| formula | space group | system | observed | method | volume [Å³ per atom] |
|---|---|---|---|---|---|
| Mo₂RhPt | Pmm2 | under biaxial strain of +1.6% in the (100) plane | - | MACE-MPA-0 (machine-learned potential) | 15.2 |
| SnC | P6₃/mmc | - | - | rev-vdW-DF2 | 20.7 |
| WMoSe2Te2 | P3m1 | -0.8% uniaxial strain along [1-100] | - | rev-vdW-DF2 | 22.8 |
| Hf₂TiS₃Se₃ | P3m1 | under biaxial strain of -1.2% in the (0001) plane | - | PET-OMAD-S+D3(BJ) (machine-learned potential) | 19.9 |
| ordered Si₀.₅Ge₀.₅ | Pm | - | - | SevenNet-0 (machine-learned potential) | 22.0 |
| BeZnSe₂ | P3m1 | - | - | revPBE | 21.4 |
| GeSi₂O₆ | C2 | - | - | PET-OMAD-S (machine-learned potential) | 13.1 |
| Ru3Zr2N5 | R-3m | - | - | PET-OMat-S (machine-learned potential) | 10.5 |
| PtNi₃Al₄ | Pm | +1% [010] uniaxial strain | - | SevenNet-0 (machine-learned potential) | 12.9 |
| cubic perovskite CsHgF₃ | - | under biaxial strain of +1.2% in the (001) plane | unstrained CsHgF3 (Pm-3m): volume 19.09 Å³/atom (diffraction) | RPBE | 22.0 |
| Mo₂CSi | R3̄m | - | - | PBE | 13.0 |
| LiCrS₂ | C2/m | under biaxial strain of +1.6% in the (001) plane | unstrained LiCrS2 (P-3m1): volume 15.57 Å³/atom (diffraction) | MACE-MPA-0 (machine-learned potential) | 16.4 |
| WReS3Se | P3m1 | - | - | PBE+D3(BJ) | 18.0 |
| Ba₂ZrTiO₆ | Fm3̄m | input structure in space group R3m | - | rigid-ion Morse (force field) | 13.7 |
| CuCrO₂ | C2/m | - | CuCrO2 (R-3m): volume 10.91 Å³/atom (diffraction) | r²SCAN | 10.9 |
| ZrNb₅CN₅ | P4mm | - | - | PBEsol | 10.8 |